Q: What does DFT-r2SCAN give for the lithium manganese neptunium sulfide LiMnNpS$_4$ [C2/c]?
A: The sizes of spin moments (with spin-orbit coupling, Mn) is 3.77 μB, the sizes of spin moments (with spin-orbit coupling, Np) is 2.78 μB and the net spin moment (with spin-orbit coupling) is 6.87 μB per formula unit.

Task: estimate the DFT-r2SCAN result for the cesium palladium fluoride CsPd$_2$F$_5$ [Imma].
Answer: Neel temperature 76 K, mean field temperature 144 K, Curie Weiss temperature -87 K, magnon bandwidth 46 meV, fastest magnon speed 20 km/s and slowest magnon speed 6.0 km/s
As measured, CsPd2F5 (Imma) has a Néel temperature of 38 K.

Q: What does DFT-r2SCAN give for La$_3$Rh$_2$Ga$_2$ intermetallic [Pbcm]?
A: The volume is 23.5 Å³/atom.

Q: What does DFT-r2SCAN give for Ti$_3$TaAl$_2$ intermetallic [P-3m1]?
A: The reflectance (450 nm) is 53 %, the reflectance (550 nm) is 53 %, the reflectance (633 nm) is 54 % and the reflectance (650 nm) is 54 %.

Task: estimate the DFT-r2SCAN result for AgAu$_6$Ga intermetallic [P4/mmm].
Answer: electrons per atom (filled shells, Ag 4d) 9.9, band centre from the Fermi level (filled shells, Ag 4d) -4.60 eV, electrons per atom (filled shells, Au 5d) 9.7, band centre from the Fermi level (filled shells, Au 5d) -4.60 eV, electrons per atom (filled shells, Ga 4s) 1.5 and band centre from the Fermi level (filled shells, Ga 4s) -6.52 eV

Task: estimate the r2SCAN+U+rVV10 result for MnSn$_3$Br$_6$Cl$_2$ [C2/m].
Answer: field gradient Vzz (Mn) -0.86 ×10²¹ V/m², field gradient's asymmetry (Mn) 0.64, quadrupole coupling size (Mn) 6.87 MHz, highest NQR line (Mn) 1.93 MHz, field gradient Vzz (Cl) -8.23 ×10²¹ V/m² and field gradient's asymmetry (Cl) 0.89

Q: What does DFT-r2SCAN give for the yttrium iron carbide Y$_7$Fe$_4$C$_9$ [C2/m]?
A: The formation energy is -0.37 eV/atom.

Task: estimate the DFT-r2SCAN result for Y4PS3 [Cmmm].
Answer: permittivity at 633 nm (ε1) -3.8 and permittivity at 633 nm (ε2) 1.3

Q: What does DFT-r2SCAN give for NbPdP [Pnma]?
A: The states at the Fermi level per eV per atom of its element (Nb 4d) is 0.45, the states at the Fermi level per eV per atom of its element (Pd 4d) is 0.13 and the states at the Fermi level per eV per atom of its element (P 3p) is 0.097.

Q: What does r2SCAN+rVV10 give for C$_{24}$H$_{28}$EuLiN$_8$S$_4$ [C2]?
A: The nearest neighbours (C–H) is 1.08 Å, the nearest neighbours (C–N) is 1.34 Å, the nearest neighbours (C–S) is 1.72 Å, the nearest neighbours (Li–N) is 2.26 Å and the nearest neighbours (Eu–N) is 2.62 Å.

Task: estimate the r2SCAN+rVV10 result for the lithium lead thorium bromide Li$_2$PbThBr$_8$ [P-1].
Answer: electron mass (along c) 0.86 m_e and electron mass (at 14° from the normal to the ac plane) 13 m_e

Task: estimate the DFT-r2SCAN result for PtZnAl$_4$ intermetallic [I4$_1$/amd].
Answer: formation energy -0.52 eV/atom

Task: estimate the DFT-r2SCAN result for Sr3TaO6 [P21/c].
Answer: mean Bader charge (Sr) 1.61 e, mean Bader charge (Ta) 3.00 e and mean Bader charge (O) -1.31 e

Task: estimate the DFT-r2SCAN result for La$_2$Pt$_4$CuGa$_3$ intermetallic [P-4m2].
Answer: colour CIELAB (L*) 77, colour CIELAB (a*) 6, colour CIELAB (b*) 4 and colour CIELAB (C*) 7

Q: What does DFT-r2SCAN give for SrNi$_4$Ga$_8$ intermetallic [I4/mmm]?
A: The nearest neighbours (Ni–Ga) is 2.51 Å and the nearest neighbours (Sr–Ga) is 2.98 Å.

Q: What does DFT-r2SCAN give for Y5Ru4Pd [P4/mmm]?
A: The interband ε2 (0.5 eV) is 46, the interband ε2 (0.75 eV) is 24, the interband ε2 (1 eV) is 21, the interband ε2 (1.25 eV) is 18, the interband ε2 (1.5 eV) is 15 and the interband ε2 (2 eV) is 11.

Q: What does DFT-r2SCAN give for Sr6Ga2Bi [Immm]?
A: The net spin moment (with spin-orbit coupling) is 0.93 μB per formula unit.

Q: What does DFT-r2SCAN give for CuAu2Zn8 [C2/m]?
A: The states at the Fermi level per eV per atom of its element (Cu 3d) is 0.068, the states at the Fermi level per eV per atom of its element (Au 5d) is 0.055 and the states at the Fermi level per eV per atom of its element (Zn 3d) is 0.005.

Q: What does DFT-r2SCAN give for the sodium strontium yttrium hydride NaSrYH$_6$ [P3]?
A: The bulk over shear modulus is 1.27, the longitudinal sound speed is 5.29 km/s, the transverse sound speed is 3.28 km/s, the mean sound speed is 3.62 km/s, the Debye temperature is 464 K and the minimum lattice thermal conductivity is 1.2 W/(m K).

Q: What does r2SCAN+rVV10 give for MgAuBi intermetallic [F-43m]?
A: The shear modulus is 22.8 GPa, the Young's modulus is 61.9 GPa, the Poisson ratio is 0.36, the density is 9.87 g/cm³, the hydrostatic bulk modulus is 73.4 GPa and the universal anisotropy index is 0.25.

Task: estimate the DFT-r2SCAN result for the sodium barium rhodium phosphide NaBaRh$_4$P$_4$ [Cmmm].
Answer: mean Bader charge (Na) 0.87 e, mean Bader charge (Ba) 1.33 e, mean Bader charge (Rh) -0.17 e and mean Bader charge (P) -0.38 e

Q: What does DFT-HSE06 give for the strontium gallium germanide SrGa$_2$Ge$_2$ [P-3m1]?
A: The theoretical band gap is 0.00 eV.

Q: What does DFT-r2SCAN give for NbCo$_2$Zn intermetallic [P4/mmm]?
A: The magnetic moment is 0.00 μB/atom.

Q: What does DFT-HSE06 give for orthorhombic CuTa2O6 [Pmmm]?
A: The theoretical least direct gap is 3.39 eV and the theoretical band gap with spin-orbit coupling is 3.14 eV.
Experiment gives CuTa2O6 (phase not stated) a band gap of 2.4 eV (approximate).